First-principles data

Crystal	Symmetry	Functional	Remark	Result	expt.
rock-salt PbSe	Fm-3m	GGA-PBE	-	low-frequency dielectric constant 370.0	static permittivity = 280 (approximate)
As1 Yb1	Fm-3m, no. 225	rVV10	-	bulk modulus K 60 GPa	bulk modulus = 85 GPa (295 K, synchrotron powder X-ray diffraction under pressure)
orthorhombic CsPbBr$_{3}$	-	MS2	-	shear modulus of a randomly oriented polycrystal 7.26 GPa; tensile modulus (isotropic) 19.3 GPa; ν$_{iso}$ 0.332; C$_{11}$ 29.5 GPa; C$_{12}$ 11.7 GPa; C$_{13}$ 17.9 GPa	Young's modulus = 15.8 GPa
Al20 La1 V2	Fd-3m, no. 227	B3LYP	-	lattice constant a 14.657 Å	a = 14.623 Å (293 K, diffraction)
Ag2 K1 S3 Sb1	P-1, no. 2	DFT-LDA	-	lattice constant a 6.584 Å; unit-cell edge length b 9.108 Å; unit-cell edge length c 10.595 Å; unit cell angle ∠(b, c) 90.30 deg; angle β between lattice vectors a and c 93.30 deg; lattice angle γ 90.99 deg	-
C15 YAl$_{2}$	-	rev-vdW-DF2	-	bulk modulus K 82 GPa	bulk modulus = 80 GPa
Ge3 V5	I4/mcm, no. 140	r2SCAN+rVV10	in its own antiferromagnetic order	magnetic moment 0.00 μB per atom	-
rock-salt LiBr	-	DFT-LDA	-	C$_{33}$ 62.0 GPa; C$_{44}$ 22.1 GPa; C$_{66}$ 22.1 GPa	C44 = 18.85 GPa (300 K)
Heusler Ni$_{2}$TiSn	-	r2SCAN+D3	-	lattice constant a 6.033 Å	a = 6.089 Å (AlCu2Mn type, powder)
tetragonal Mn2Sb	P4/nmm	PBE+D3	-	heat of formation 0.00 eV/atom	formation enthalpy = -7.8 kcal/mol (298 K)
zinc-blende ZnSe	F-43m	rVV10	-	mean atomic volume 23.9 Å3/atom	volume = 22.55 Å³/atom (diffraction)
As1 Nb2 Rb3 Se11	Cc, no. 9	optB88-vdW	-	heat of formation -0.78 eV/atom	-